At the LDA level, β-Ga$_2$O$_3$ (C2/m) shows an isotropic shear modulus of 77.6 GPa, an E$_{iso}$ of 204 GPa, an isotropic Poisson's ratio of 0.315, a C$_{11}$ of 240 GPa, a C$_{12}$ of 125 GPa and a C$_{13}$ of 143 GPa. In experiments on it, the shear modulus is 79.9 GPa (single crystal, resonant ultrasound spectroscopy), the Young's modulus is 228 GPa (β, Voigt average from measured single-crystal stiffnesses) and the Poisson's ratio is 0.31 (single crystal, resonant ultrasound spectroscopy).
At the vdW-DF3-opt2 level, B1 SrTe shows an isotropic shear modulus of 22.4 GPa, an E$_{iso}$ of 55.6 GPa, an isotropic Poisson's ratio of 0.241, a C$_{11}$ of 88.4 GPa, a C$_{12}$ of 9.5 GPa and a C$_{13}$ of 9.5 GPa.
According to PBE+D3, BaSO4 (Pnma) has an isotropic shear modulus of 17.5 GPa, an E$_{iso}$ of 47.5 GPa, an isotropic Poisson's ratio of 0.357, a C$_{11}$ of 91.0 GPa, a C$_{12}$ of 48.2 GPa and a C$_{13}$ of 34.7 GPa. Experimentally, it has a shear modulus of 22.8 GPa (barite, isotropic polycrystal average), a Young's modulus of 57.8 GPa (barite, polycrystal, natural massive barite) and a Poisson's ratio of 0.33 (barite, isotropic polycrystal average).
At the BLYP level, RbTi2(PO4)3 (R-3c) shows an isotropic shear modulus of 56.5 GPa, an E$_{iso}$ of 145 GPa, an isotropic Poisson's ratio of 0.283, a C$_{11}$ of 162 GPa, a C$_{12}$ of 64.5 GPa and a C$_{13}$ of 89.9 GPa.
According to GGA-PBE, antifluorite Mg$_2$Pb has an isotropic shear modulus of 22.5 GPa, an E$_{iso}$ of 55.7 GPa, an isotropic Poisson's ratio of 0.235, a C$_{11}$ of 59.6 GPa, a C$_{12}$ of 22.7 GPa and a C$_{13}$ of 22.7 GPa. Measurements on Mg2Pb (Fm-3m) find a shear modulus of 28.3 GPa, a Young's modulus of 68.2 GPa, a Poisson's ratio of 0.21, a C11 of 71.7 GPa and a C12 of 22.1 GPa.
At the HSE06+D3 level, hedenbergite (CaFeO$_6$Si$_2$) shows an isotropic shear modulus of 56.4 GPa, an E$_{iso}$ of 147 GPa, an isotropic Poisson's ratio of 0.300, a C$_{11}$ of 223 GPa, a C$_{12}$ of 92.3 GPa and a C$_{13}$ of 70.7 GPa. Measurements on CaFeO6Si2 (C2/c) find a shear modulus of 61 GPa (hedenbergite).
According to PBE0, EuGe$_3$Ir (I4mm) has an isotropic shear modulus of 46.9 GPa, an E$_{iso}$ of 121 GPa, an isotropic Poisson's ratio of 0.295, a C$_{11}$ of 174 GPa, a C$_{12}$ of 43.5 GPa and a C$_{13}$ of 70.2 GPa.
At the PBE+U level, Mn2Al3Si3O11(OH)3 (P21/m) shows an isotropic shear modulus of 73.8 GPa, an E$_{iso}$ of 185 GPa, an isotropic Poisson's ratio of 0.253, a C$_{11}$ of 197 GPa, a C$_{12}$ of 81.6 GPa and a C$_{13}$ of 75.0 GPa.
At the B3LYP level, B1 PbS shows an isotropic shear modulus of 30.9 GPa, an E$_{iso}$ of 77.3 GPa, an isotropic Poisson's ratio of 0.252, a C$_{11}$ of 117 GPa, a C$_{12}$ of 19.6 GPa and a C$_{13}$ of 19.6 GPa. As measured, it has a shear modulus of 33 GPa (cubic, polycrystal, 293 K, isotropic average from single-crystal data), a Young's modulus of 68.95 GPa (polycrystal, resonant ultrasound spectroscopy), a Poisson's ratio of 0.28 (rock salt, ultrasonic sound velocity), a C11 of 127 GPa (rock salt, 300 K) and a C12 of 28.9 GPa (galena, 298 K).
According to rVV10, YGG (Ga$_5$O$_{12}$Y$_3$) has an isotropic shear modulus of 79.8 GPa, an E$_{iso}$ of 205 GPa, an isotropic Poisson's ratio of 0.282, a C$_{11}$ of 255 GPa, a C$_{12}$ of 107 GPa and a C$_{13}$ of 107 GPa. Experimentally, it has a shear modulus of 92 GPa (garnet, single crystal, average from measured elastic constants, Brillouin scattering), a Young's modulus of 235 GPa (garnet, single crystal, average from measured elastic constants, Brillouin scattering), a Poisson's ratio of 0.28 (garnet, single crystal, average from measured elastic constants, Brillouin scattering), a C11 of 290 GPa (garnet) and a C12 of 116 GPa (single crystal).
According to BLYP, HoMnO$_3$ (P6$_3$cm) has an isotropic shear modulus of 72.7 GPa, an E$_{iso}$ of 187 GPa, an isotropic Poisson's ratio of 0.289, a C$_{11}$ of 209 GPa, a C$_{12}$ of 91.7 GPa and a C$_{13}$ of 115 GPa.
According to rev-vdW-DF2, diamond cubic Si (Fd$\bar{3}$m) has an isotropic shear modulus of 62.5 GPa, an E$_{iso}$ of 152 GPa, an isotropic Poisson's ratio of 0.219, a C$_{11}$ of 153 GPa, a C$_{12}$ of 58.7 GPa and a C$_{13}$ of 58.7 GPa. Measurements on it find a shear modulus of 66.6 GPa (isotropic aggregate from single-crystal elastic data), a Young's modulus of 161 GPa (polycrystal, polysilicon), a Poisson's ratio of 0.22 (298 K), a C11 of 165.7 GPa (cubic, single crystal), a C12 of 63.9 GPa (diamond, 300 K) and a C13 of 63.9 GPa (single crystal, literature standard; sample axes, axes 1 and 2 not cube axes).
According to vdW-DF-cx, hcp Co (P6$_3$/mmc) has an isotropic shear modulus of 119 GPa, an E$_{iso}$ of 306 GPa, an isotropic Poisson's ratio of 0.287, a C$_{11}$ of 405 GPa, a C$_{12}$ of 188 GPa and a C$_{13}$ of 128 GPa. As measured, it has a shear modulus of 75 GPa, a Young's modulus of 207 GPa (hcp, average), a Poisson's ratio of 0.32 (α (hexagonal)), a C11 of 307.1 GPa (hcp, single crystal, 298 K, adiabatic), a C12 of 159 GPa (ε, hcp, single crystal) and a C13 of 103 GPa (hexagonal, single crystal, 298 K, adiabatic).
At the r²SCAN level, δ′-Al$_3$Li (Pm$\bar{3}$m) shows an isotropic shear modulus of 50.1 GPa, an E$_{iso}$ of 121 GPa, an isotropic Poisson's ratio of 0.211, a C$_{11}$ of 147 GPa, a C$_{12}$ of 31.5 GPa and a C$_{13}$ of 31.5 GPa.
According to HSEsol, orthorhombic O$_3$TiY has an isotropic shear modulus of 81.6 GPa, an E$_{iso}$ of 216 GPa, an isotropic Poisson's ratio of 0.324, a C$_{11}$ of 331 GPa, a C$_{12}$ of 170 GPa and a C$_{13}$ of 178 GPa.
At the BLYP level, geikielite (MgO$_3$Ti) (R$\bar{3}$) shows an isotropic shear modulus of 80.6 GPa, an E$_{iso}$ of 205 GPa, an isotropic Poisson's ratio of 0.275, a C$_{11}$ of 301 GPa, a C$_{12}$ of 122 GPa and a C$_{13}$ of 72.9 GPa.
At the r²SCAN level, NaCaB$_5$O$_6$(OH)$_6$·5H$_2$O (P$\bar{1}$) shows an isotropic shear modulus of 19.0 GPa, an E$_{iso}$ of 48.9 GPa, an isotropic Poisson's ratio of 0.288, a C$_{12}$ of 17.7 GPa, a C$_{13}$ of 20.0 GPa and a C$_{33}$ of 66.7 GPa.
According to RPBE, L12 Al$_3$Sc has an isotropic shear modulus of 66.4 GPa, an E$_{iso}$ of 157 GPa, an isotropic Poisson's ratio of 0.183, a C$_{11}$ of 171 GPa, a C$_{12}$ of 38.4 GPa and a C$_{13}$ of 38.4 GPa. In experiments on it, the shear modulus is 68 GPa (L1_2, 298 K), the Young's modulus is 166 GPa (L1_2, 298 K) and the Poisson's ratio is 0.201.
At the GGA-PBE level, BaMn$_2$P$_2$ (I4/mmm) shows an isotropic shear modulus of 38.4 GPa, an E$_{iso}$ of 93.1 GPa, an isotropic Poisson's ratio of 0.212, a C$_{11}$ of 117 GPa, a C$_{12}$ of 21.8 GPa and a C$_{13}$ of 30.7 GPa.
At the r²SCAN0 level, B27 BFe shows an isotropic shear modulus of 142 GPa, an E$_{iso}$ of 335 GPa, an isotropic Poisson's ratio of 0.179, a C$_{11}$ of 330 GPa, a C$_{12}$ of 67.2 GPa and a C$_{13}$ of 91.5 GPa. In the lab, BFe (Pnma) shows a Young's modulus of 600 GPa (orthorhombic) and a Poisson's ratio of 0.15.
According to r²SCAN+D4, chalcopyrite ZnGeAs2 (I-42d) has an isotropic shear modulus of 44.6 GPa, an E$_{iso}$ of 111 GPa, an isotropic Poisson's ratio of 0.243, a C$_{11}$ of 113 GPa, a C$_{12}$ of 51.1 GPa and a C$_{13}$ of 52.1 GPa.
At the HSEsol level, body-centered orthorhombic BeH$_2$ shows an isotropic shear modulus of 28.0 GPa, an E$_{iso}$ of 63.3 GPa, an isotropic Poisson's ratio of 0.130, a C$_{11}$ of 54.4 GPa, a C$_{12}$ of 2.6 GPa and a C$_{13}$ of 3.4 GPa.
At the revPBE+D3 level, zincblende ClCu shows an isotropic shear modulus of 5.70 GPa, an E$_{iso}$ of 16.6 GPa, an isotropic Poisson's ratio of 0.451, a C$_{11}$ of 61.0 GPa, a C$_{12}$ of 54.7 GPa and a C$_{13}$ of 54.7 GPa. Measurements on ClCu (F-43m) find a shear modulus of 8.9 GPa, a Young's modulus of 24.8 GPa, a Poisson's ratio of 0.396 (zincblende, Hill average from single-crystal stiffnesses, ultrasonic pulse), a C11 of 45.4 GPa (sphalerite) and a C12 of 36.2 GPa (sphalerite, 300 K).
According to r²SCAN, BaV$_2$O$_6$·H$_2$O (P2$_1$2$_1$2$_1$) has an isotropic shear modulus of 17.6 GPa, an E$_{iso}$ of 45.0 GPa, an isotropic Poisson's ratio of 0.277, a C$_{11}$ of 62.2 GPa, a C$_{12}$ of 30.4 GPa and a C$_{13}$ of 23.9 GPa.
According to HSEsol, rhombohedral Sb2Te3 (R-3m) has an isotropic shear modulus of 20.2 GPa, an E$_{iso}$ of 49.8 GPa, an isotropic Poisson's ratio of 0.236, a C$_{11}$ of 81.2 GPa, a C$_{12}$ of 20.9 GPa and a C$_{13}$ of 18.8 GPa. Experiment gives it a shear modulus of 18 GPa (polycrystal, 300 K, resonant ultrasound) and a Young's modulus of 45 GPa (polycrystal, 300 K, resonant ultrasound).
According to r²SCAN, Ti3AlC2 (P63/mmc) has an isotropic shear modulus of 137 GPa, an E$_{iso}$ of 324 GPa, a C$_{11}$ of 379 GPa, a C$_{12}$ of 79.8 GPa, a C$_{13}$ of 70.2 GPa and a C$_{33}$ of 314 GPa. Experiment gives it a shear modulus of 124 GPa (295 K, pulse-echo ultrasound) and a Young's modulus of 260 GPa (polycrystal, nanoindentation).
According to OFR2, half-Heusler HfNiSn (F-43m) has an isotropic shear modulus of 85.2 GPa, an E$_{iso}$ of 212 GPa, an isotropic Poisson's ratio of 0.245, a C$_{11}$ of 263 GPa, a C$_{12}$ of 76.4 GPa and a C$_{13}$ of 76.4 GPa. As measured, HfNiSn (F-43m) has a shear modulus of 65.9 GPa (half-Heusler, isotropic polycrystal, printed as c44, RUS), a Young's modulus of 161.1 GPa (half-Heusler, polycrystal, RUS) and a Poisson's ratio of 0.223 (half-Heusler, polycrystal, hot-pressed).
According to AM05, BN (F-43m) has an isotropic shear modulus of 389 GPa, an E$_{iso}$ of 874 GPa, an isotropic Poisson's ratio of 0.121, a C$_{11}$ of 793 GPa, a C$_{12}$ of 180 GPa and a C$_{13}$ of 180 GPa. In the lab, BN (F-43m) shows a shear modulus of 409 GPa (cubic, isotropic average), a Young's modulus of 900 GPa (cubic), a Poisson's ratio of 0.12 (single crystal, dense-aggregate value from single-crystal elastic constants), a C11 of 820 GPa (cubic (c-BN)) and a C12 of 190 GPa (cubic, 298 K).
According to MS2, rocksalt SeYb (Fm$\bar{3}$m) has an isotropic shear modulus of 43.7 GPa, an E$_{iso}$ of 105 GPa, an isotropic Poisson's ratio of 0.199, a C$_{11}$ of 160 GPa, a C$_{12}$ of 7.1 GPa and a C$_{13}$ of 7.1 GPa.
At the vdW-DF-cx level, 2H-MoSe$_2$ (P6$_3$/mmc) shows an isotropic shear modulus of 38.1 GPa, an E$_{iso}$ of 91.6 GPa, an isotropic Poisson's ratio of 0.203, a C$_{11}$ of 185 GPa, a C$_{12}$ of 42.4 GPa and a C$_{13}$ of 12.4 GPa. When it is measured, the C11 is 191 GPa (single crystal, micro-Brillouin light scattering) and the C12 is 49 GPa (single crystal, micro-Brillouin light scattering).
At the GGA-PBEsol level, 3C-Ag shows an isotropic shear modulus of 35.0 GPa, an E$_{iso}$ of 95.7 GPa, an isotropic Poisson's ratio of 0.366, a C$_{11}$ of 144 GPa, a C$_{12}$ of 107 GPa and a C$_{13}$ of 107 GPa. Experimentally, it has a shear modulus of 28 GPa (single crystal), a Young's modulus of 81 GPa, a Poisson's ratio of 0.38 (298 K), a C11 of 124 GPa (single crystal, 300 K) and a C12 of 97.3 GPa.
According to r²SCANh, xenotime O$_4$PTb has an isotropic shear modulus of 65.8 GPa, an E$_{iso}$ of 173 GPa, an isotropic Poisson's ratio of 0.316, a C$_{11}$ of 294 GPa, a C$_{12}$ of 31.7 GPa and a C$_{13}$ of 103 GPa.